{"formula": "CuAsSe2", "sg": "Pnma, #62", "xc": "HSE06+D3(BJ)", "calculated lowest direct bandgap [eV]": 0.977}
{"formula": "intermetallic Y2Au(0 0 1) surface", "sg": "Pnma, #62", "case": "slab thickness = 13.3 Å", "xc": "HISS", "calculated energy gap [eV]": 0.0}
{"formula": "hexagonal zirconium monoxide", "xc": "HSE", "average volume per atom [Å³/atom]": 13, "experiment": "ZrO (Fm-3m): volume 12.33 Å³/atom (diffraction)"}
{"formula": "Zr2Cu2Ga3", "sg": "P21/m", "xc": "GGA-PBEsol", "mean density of states in a window of roughly ±0.4 eV centred on E_F [states/eV per atom]": 0.372}
{"formula": "Ir3Zn", "sg": "Imm2", "case": "(100) surface, 4.1 Å film", "xc": "MGGAC", "mean density of states in a window of roughly ±0.2 eV centred on E_F [states/eV per atom]": 1.155}
{"formula": "intermetallic BaCaPt2Ga2", "sg": "P-3m1, #164", "case": "neutral Ca antisite on the Ga site, 24-atom supercell, referenced to the pure elements", "xc": "r²SCAN", "E_form [eV]": 1.0}
{"formula": "intermetallic TiTaRuCo", "sg": "Pmmm, #47", "xc": "GGA-PBEsol", "mean density of states in a window of roughly ±0.4 eV centred on E_F [states/eV per atom]": 0.850, "spin polarization near E_F [%]": 10.99, "largest single-site spin moment (m_max) [μ_B]": 1.239}
{"formula": "Sr2B2S5", "sg": "P1, #1", "case": "Ba dopant on a Sr site (8-fold site), on 1 of 8 sublattice sites", "xc": "HSE", "a-axis lattice constant [Å]": 5.724, "b [Å]": 6.119, "cell length c [Å]": 8.070, "doped-site bond distance d_avg, averaged over the 8 nearest neighbours [Å]": 3.171, "ΔV/V (per-atom volumes) [%]": 1.441}
{"formula": "indium gallium aluminum phosphide (In2GaAlP4)", "sg": "P-4m2, #115", "xc": "GGA-PBEsol", "calculated largest energy gap near the Fermi level [eV]": 1.261, "calculated occupied-unoccupied gap [eV]": 1.261, "experiment": "Al0.25Ga0.25In0.5P (alloy, F-43m): band gap 2.25 eV (disordered alloy, at direct-indirect crossover composition)"}
{"formula": "Heusler SnCo2Mn", "case": "Mg dopant on a Sn site, on 1 of 8 sublattice sites", "xc": "PBEsol+DMFT", "largest paramagnetic-state d-shell local moment at long times [μ_B]": 3.566, "max. d-shell μ_inst [μ_B]": 3.711}
{"formula": "silver thallium telluride (AgTl3Te2)", "sg": "P21/c, #14", "xc": "GGA-PBEsol", "a-axis lattice constant [Å]": 10.98, "b [Å]": 7.428, "cell length c [Å]": 9.693, "crystallographic density D_x [g/cc]": 9.117, "mean nearest-neighbour (NN) spacing [Å]": 3.019, "interaxial angle β in the conventional cell [deg]": 115.9}
{"formula": "Ir2NiCu2Al5", "sg": "Amm2", "case": "(010) surface, 8.3 Å film", "xc": "MACE-MPA-0 (machine-learned potential)", "surface energy σ [J m-2]": 1.4}
{"formula": "indium gallium nitride (In6GaN7)", "sg": "I-4m2, #119", "case": "Al dopant on an In site (site 3 of 3), dopant: Al, 16.7%", "xc": "rev-vdW-DF2", "calculated occupied-unoccupied gap [eV]": 0.121}
{"formula": "tantalum titanium vanadium carbide (Ta3TiV2C6)", "sg": "P3m1, #156", "xc": "MS1", "mean density of states in a window of roughly ±0.4 eV centred on E_F [states/eV per atom]": 0.390}
{"formula": "NaReF6", "sg": "Fm-3m", "case": "(110) surface, 8.9 Å film", "xc": "r²SCAN", "valence band maximum below the vacuum level [eV]": 6.2}
{"formula": "Ag", "sg": "Fm-3m", "case": "(311) surface, 4.9 Å film", "xc": "HISS", "WF [eV]": 4.1, "experiment": "Ag (fcc, Fm-3m): work function 4.26 eV"}
{"formula": "In5Cl3I2(1 0 0) surface", "sg": "C2/m, #12", "case": "slab thickness = 19.0 Å", "xc": "GGA-PBEsol", "calculated lowest direct bandgap [eV]": 1.335}
{"formula": "wurtzite-stannite copper zinc silicon selenide", "case": "Ag dopant on a Si site, on 1 of 4 sublattice sites", "xc": "MACE-MPA-0 (machine-learned potential)", "substitutional energy [eV]": 1.7}
{"formula": "intermetallic BaNi4Ga6", "sg": "P-6m2, #187", "case": "neutral H in an interstitial position, 33-atom host supercell", "xc": "HSE", "mean density of states in a window of roughly ±0.4 eV centred on E_F [states/eV per atom]": 0.290}
{"formula": "intermetallic Mg2ScZn", "sg": "F-43m, #216", "case": "neutral Mg-site vacancy (next to 4 Mg and 4 Sc), 32-atom supercell, referenced to the pure elements", "xc": "r²SCAN", "E_form [eV]": -0.1}
{"formula": "intermetallic Ta8Ni", "sg": "I4/mmm, #139", "xc": "GGA-PBEsol", "remark": "without LO-TO splitting", "highest-frequency Γ mode without LO–TO splitting [cm⁻¹]": 176}
{"formula": "wurtzite magnesium selenide", "sg": "P63mc, #186", "case": "Bi dopant on a Mg site, on 1 of 24 sublattice sites", "xc": "r2SCAN+D3(BJ)", "remark": "doubtful: it includes the strain energy of another functional's geometry", "substitutional energy [eV]": 4.0}
{"formula": "GaTi2C MAX phase(10-10) surface", "sg": "P63/mmc, #194", "case": "slab thickness = 10.5 Å", "xc": "r²SCAN", "surface energy σ [J m-2]": 2.7}
{"formula": "zinc telluride", "sg": "P6422, #181", "case": "Zr dopant on a Zn site, on 1 of 12 sublattice sites", "xc": "vdW-DF", "remark": "doubtful: the moment doesn't fit the electron count, so bands are partly filled on this k-mesh", "total spin magnetic moment of the cell [μ_B]": 1.667, "largest single-site spin moment (m_max) [μ_B]": 1.261}